Simulation summary

compound; space group; system; functional; result; experiment
LaYRu6Sn4; P6/mmm; -; DFT (r2SCAN); "density of states within about 0.4 eV of the Fermi level 0.864 states/eV per atom; spin polarisation near the Fermi level -27.58 %; largest spin moment on one atom 0.636 μB"; -
PbTaCSn; P3m1, no. 156; -; DFT-PBEsol; density of states within about 0.2 eV of the Fermi level 0.642 states/eV per atom; -
Al2KRbH8; Cmmm, no. 65; -; DFT (LDA); formation energy -0.29 eV per atom; -
HfSi2O6; C222, no. 21; -; DFT (LDA); formation energy -3.27 eV per atom; -
K2Se3; Cmc2_1, no. 36; -; DFT (LDA); lowest optical phonon at the zone centre (negative if imaginary) 59.62 cm⁻¹; -
InSbSe3; R3m; -; PET-OMAD-S+D3(BJ) (machine-learned potential); volume 24.1 Å³ per atom; -
NiZrGe2; Pmn2_1, no. 31; -; DFT-PBEsol; density of states within about 0.2 eV of the Fermi level 0.391 states/eV per atom; -
Mg2SSe; P-4m2, no. 115; -; DFT (r2SCAN); volume 24.3 Å³ per atom; -
hexagonal close-packed Lu; -; at 6 GPa; DFT-PBEsol; volume 25.0 Å³ per atom; Lu (P63/mmc) at ambient pressure: volume = 29.69 Å³/atom (diffraction)
CsRbSiBrI5; Imm2; -; SevenNet-0 (machine-learned potential); volume 42.2 Å³ per atom; -
TaSi4C5; R3m, no. 160; -; DFT-PBE; density of states within about 0.2 eV of the Fermi level 0.267 states/eV per atom; -
GeSc2Te4; I-4m2, no. 119; -; MACE-MPA-0 (machine-learned potential); lowest optical phonon at the zone centre (negative if imaginary) -43.00 cm⁻¹; -
TiHfSr2O6; Pmm2, no. 25; +3% equibiaxial strain in (001), other strain components zero; DFT (r2SCAN); "energy relative to the unstrained cell 28.53 meV/atom; mean in-plane stress, positive in tension 11.15 GPa"; -
SnPbTe2; P4/mmm, no. 123; +2.4% axial strain along [001] at fixed cross-section; WC; "energy relative to the unstrained cell 6.584 meV/atom; uniaxial stress, positive in tension 2.722 GPa"; -
TiZrHfN3; Imm2, no. 44; (001) biaxial strain, ε = -1.6%; PET-MAD-S 1.6 (machine-learned potential); "energy relative to the unstrained cell 8.201 meV/atom; mean in-plane stress, positive in tension -7.502 GPa"; -
ZnBeSeTe; P3m1, no. 156; (0001) biaxial strain, ε = -0.75%; DFT-PBE; "energy relative to the unstrained cell 1.110 meV/atom; mean in-plane stress, positive in tension -0.973 GPa"; -